First-principles data

compound & space group & system & theory & remark & result & experimental value \\
\hline
calcium copper nitride (CaCuN) & P4_2/mmc & - & r2SCAN+rVV10 & - & enthalpy of formation -0.7 eV per atom & - \\
barium dysprosium copper oxide (Ba2DyCu3O6) & P4/mmm & O self-interstitial (O_i) & r²SCAN & 4f moments left out & binding energy Eb of one inserted O atom 1.12 eV; ΔV on adding one O atom 0.2 Å^3; O-induced change in net cell magnetic moment (one atom added) 0.00 Bohr magnetons; magnitude of ΔV on incorporation of one O atom 0.2 Å^3 & - \\
B2 MgRh & - & - & GGA-PBEsol & - & magnetization M 0.0 Bohr magnetons per atom & - \\
CuScSe2 & P3m1 & - & HSE & - & theoretical smallest valence-to-conduction band separation at the same k-point 2.25 eV & - \\
nickel palladium oxide (NiPdO4) & Fdd2 & - & HSE & - & theoretical smallest valence-to-conduction band separation at the same k-point 1.31 eV & - \\
HO–Si(O)(O)–O–Si–Br surface dimer under +1% strain & - & - & Quantum ESPRESSO (PBE, equivalent core) & - & 2p core-level shift (CLS) of the right-hand silicon atom 1.57 eV & - \\
NiAs-type RhBi (10-11) surface & - & - & GGA-PBE & - & γ_surf 0.6 J/m2 & - \\
HS–Si–S–Si–OH dimers & - & - & GGA-PBE & - & strain plus steric repulsion energy 0.49 eV per dimer & - \\
crystal of MoS2 grown at anion share 0.1 and a temperature of 475 °C, with niobium doping of 10^19 per cm³ & - & - & HSE06 with charged-cell correction & - & acceptor ionization energy 0.167 eV & - \\
CuHgIO6 & C2/m & - & r2SCAN+rVV10 & - & magnetization M 0.0 Bohr magnetons per atom & - \\
intermetallic LuNi4Sn (111) surface & F-43m & spin-unpolarized & GGA-PBE & - & γ_surf 1.4 J/m2 & - \\
crystal of SnS grown at anion share 1 and a temperature of 400 °C, with thallium doping of 10^16.3 per cm³ & - & - & VASP (PBEsol with hybrid band edges) & - & log₁₀(p/cm⁻³) 18.87; μ − μ_sat -0.757 eV & - \\
lanthanum titanium tin antimonide (LaTi3SnSb3) & Fmm2 & - & r²SCAN & - & theoretical band-gap energy 0.0 eV & - \\
Cu2HfGeS4 & Cm & - & r²SCAN & - & theoretical smallest valence-to-conduction band separation at the same k-point 0.50 eV & - \\
zirconium tin sulfide (ZrSnS4) & P2/m & (001) slab & HSE06, with the vacuum from r2SCAN+rVV10 & - & HSE06 ionization potential 6.92 eV; EA (HSE06, most stable surface) 6.33 eV & - \\
Si: the Si(001) surface with 2 B and 4 H added, structure 20c31d & - & - & our DFT code (PBEsol) & - & E − E_initial -3.81 eV & - \\
InCrO4Cl & C2/m & - & r2SCAN+rVV10 & - & ρ 3.83 g/cm³; formation energy with respect to competing phases -33 meV/atom; atomisation energy per atom 4.47 eV per atom & - \\
LiCaH3 & R-3c & - & r²SCAN & - & magnetization M 0.0 Bohr magnetons per atom & - \\
BiCd2GaO6 & R3 & - & r²SCAN & - & enthalpy of formation -1.4 eV per atom & - \\
NaSr8N4I5 & P-3m1 & - & r²SCAN & - & enthalpy of formation -1.3 eV per atom & - \\
Mg-MOF-74 with Ni substituted at 1 of the six metal sites and F on the linker rings & - & - & r2SCAN-D4 & - & E_bind(PH3) 95.1 kJ mol⁻¹; E_bind(CO2) 53.5 kJ mol⁻¹; largest cavity diameter (LCD) 11.1 Å; diameter of the largest free sphere (Df) 9.7 Å & - \\
rhenium aluminum silicide (Re2AlSi3) & Amm2 & - & r²SCAN & - & enthalpy of formation -0.3 eV per atom & - \\
intermetallic BaSrAl6 & Amm2 & - & r²SCAN & - & enthalpy of formation -0.3 eV per atom & - \\
Cu2Al2SeS3 & Pm & - & HSE06+D3 & - & theoretical band-gap energy 2.9 eV & - \\
potassium bromide (KBr) & P6_3/mmc & - & r²SCAN & - & ρ 2.73 g/cm³; formation energy with respect to competing phases 26 meV/atom; atomisation energy per atom 3.05 eV per atom & KBr (NaCl type, Fm-3m): cohesive energy = 3.08 eV per atom; KBr (rocksalt, Fm-3m): density = 2.75 g/cm³ \\
B4CO4 & I-4 & gap: HSE06 & the Bethe-Salpeter equation (on r2SCAN's bands) & - & Eb^BSE (lowest singlet exciton) 0.504 eV; splitting between the lowest singlet and the lowest bright exciton 0.000 meV; total oscillator strength of the first bright excitonic transition 0.96 per nm³; oscillator strength f of the lowest-energy bright exciton, maximized over light polarization 1.4 per nm³; singlet–triplet energy gap ΔEST 94.0 meV & - \\
Mg3(BO3)2 & Pnnm & - & a hybrid's calculation of manganese's light (HSE06 ΔSCF on r2SCAN+U's structure, scaled to measurement) & - & Mn²⁺ photoluminescence (PL) energy 1.83 eV & - \\
copper telluride (Cu3Te2) & P4/nmm & - & r²SCAN & - & enthalpy of formation 0.0 eV per atom & - \\
H|Si1Ge1Si1|H at +0.5% strain with 25×10¹² holes per cm² & - & - & Quantum ESPRESSO (PBE, charged gate) & - & electric-field-induced band gap shift -16 meV; applied gate voltage -1.87 V; capacitance equivalent thickness 1.76 nm & - \\
magnesium hydride (Mg3H) & P6_3/m & - & r²SCAN & - & ρ 1.66 g/cm³; formation energy with respect to competing phases 214 meV/atom; atomisation energy per atom 1.75 eV per atom; Fermi-level density of states 0.30 per eV per atom & - \\
scandium ruthenium germanide (ScRuGe) & P-62m & (0001) slab & r²SCAN & - & γ_surf 2.0 J/m2 & - \\
intermetallic MgPtBi & F-43m & - & r²SCAN & - & magnetization M 0.0 Bohr magnetons per atom & - \\